Simulation summary

[MS0] hexagonal Fe4GaN2Zn [P-6m2]: calculated band gap = 0.00 eV
[hybrid DFT (HSE06)] monoclinic Lu6N2O3 [C2/m]: formation energy = -2.20 eV per atom
[EAM (force field)] tetragonal CoFeNi2 [I4/mmm], +1.2% biaxial strain in the (001) plane: energy relative to the unstrained cell = 1.170 meV/atom, mean in-plane stress, positive in tension = 1.302 GPa
[r²SCAN+D3(BJ)] C6HBr2N3O6 [C2], at 3 GPa: volume = 12.2 Å³ per atom [measured: C6HBr2N3O6 (C2) at ambient pressure: volume 14.61 Å³/atom (296 K, diffraction)]
[hybrid DFT (HSE06)] Ag2CdSiSeTe3 [Aem2], Cm order with 42% unlike pairs: formation energy = -0.32 eV per atom
[DFT (r2SCAN)] orthorhombic B4Mn [Immm], +0.5% biaxial strain in the (001) plane: density of states within about 0.2 eV of the Fermi level = 0.099 states/eV per atom, spin polarisation near the Fermi level = -21.49 %, largest spin moment on one atom = 0.716 μB
[WC] rocksalt FRb [Fm-3m], +2% uniaxial strain along [001], other dimensions held (remark: doubtful): hole mass (harmonic mean over directions) = 2.800 m_e
[hybrid DFT (HSE06)] scheelite-type BaMoO4, +1.5% biaxial strain in the (001) plane: calculated band gap = 5.68 eV [measured: unstrained BaMoO4 (scheelite, I41/a): optical gap 4.5 eV (powder, ball-milled 5 h at 500 rpm, crystallite size 24 nm, UV-Vis absorption)]
[PET-OMat-S (machine-learned potential)] orthorhombic CoFe5Ni6 [Cmmm]: shear modulus (Hill average) = 85.72 GPa, Young's modulus (Hill average) = 221.3 GPa, Poisson's ratio (Hill average) = 0.291, longitudinal speed of sound in a polycrystal = 5.824 km/s, transverse speed of sound in a polycrystal = 3.162 km/s, elastic Debye temperature = 470.3 K
[DFT (r2SCAN)] MnCo3Te2Se2 [Cmm2]: net magnetic moment = 1.29 μB per atom
[DFT (PBEsol)] orthorhombic GaScZn2 [Cmcm]: formation energy = -0.42 eV per atom
[DFT (r2SCAN)] Ru6Al5Sn [Cmmm]: formation energy = -0.61 eV per atom
[DFT-LDA] YGa3 [Pm-3m]: density of states within about 0.2 eV of the Fermi level = 0.396 states/eV per atom, mean Fermi velocity = 7.578 10⁵ m/s
[DFT (r2SCAN)] orthorhombic Cd4MgTe7Zn2 [Imm2], +2% uniaxial strain along [100]: mean electron effective mass = 0.11 electron masses
[hybrid DFT (HSE06)] triclinic ordered CuIn0.5Al0.5S1.5Te0.25Se0.25 [P1], at 0.5 GPa: calculated smallest direct gap = 1.851 eV
[DFT-LDA] trigonal HfP2Rh2 [P-3m1], on the lattice of HfCo2P2: density of states within about 0.2 eV of the Fermi level = 0.435 states/eV per atom
[DFT (r2SCAN)] tetragonal HfNb2Ni4Si8Ta [I4mm], spins ferromagnetic: density of states within about 0.4 eV of the Fermi level = 0.430 states/eV per atom, spin polarisation near the Fermi level = -16.39 %, largest spin moment on one atom = 0.429 μB
[HISS] K2FeSe2 [Ibam] (remark: doubtful: it relaxed to a cell whose proportions differ from the given one's by over 8%): net magnetic moment = 0.80 μB per atom
[r²SCAN+rVV10] tetragonal FHg [I4/mmm]: mean electron effective mass = 0.37 electron masses
[DFT (r2SCAN)] ScTi3Bi2P2 [P3m1], P3m1 order with 26% unlike pairs: density = 7.059 g/cm³, mean distance to the nearest neighbour = 2.593 Å, lattice constant a = 3.713 Å, lattice constant c = 26.34 Å
[MACE-MPA-0 (machine-learned potential)] orthorhombic Cr3N4Nb4W [Amm2]: bulk modulus = 295 GPa
[DFT (r2SCAN)] orthorhombic ordered Hf0.5Ti0.5Tl2Al3 [Pmm2]: density = 8.077 g/cm³, mean distance to the nearest neighbour = 2.768 Å
[MACE-MPA-0 (machine-learned potential)] monoclinic ordered Sc0.75In0.25N [C2/c]: volume = 11.8 Å³ per atom
[DFT (PBEsol)] tetragonal Cr4Nb5W [P4/mmm]: lowest optical phonon at the zone centre (negative if imaginary) = 41.12 cm⁻¹
[PET-MAD-S 1.6 (machine-learned potential)] orthorhombic B2Ru3Si2 [Cmmm] (remark: without LO-TO splitting): highest zone-center phonon frequency = 1055 cm⁻¹
[PBEsol+SOC] trigonal Hf2NbSe2Te4 [P3m1]: density of states within about 0.2 eV of the Fermi level = 0.644 states/eV per atom
[vdW-DF3-opt1] tetragonal AlAuTa2 [I4/mmm]: volume = 16.6 Å³ per atom
[DFT (r2SCAN)] triclinic As3B4GaPSb [P1], +1% biaxial strain in the (100) plane: volume = 15.9 Å³ per atom
[MACE-MPA-0 (machine-learned potential)] tetragonal AuNi4Sn5 [P4/mmm]: formation energy = 0.01 eV per atom
[GLLB-SC] SnGeSSe [Pm]: hole mass (harmonic mean over directions) = 0.876 m_e
[DFT (PBEsol)] monoclinic Co7Fe2Pt3 [Cm]: net magnetic moment = 1.51 μB per atom
[PET-OMat-S (machine-learned potential)] Na2SnCl4 [Cmmm] (remark: without LO-TO splitting): highest zone-center phonon frequency = 193 cm⁻¹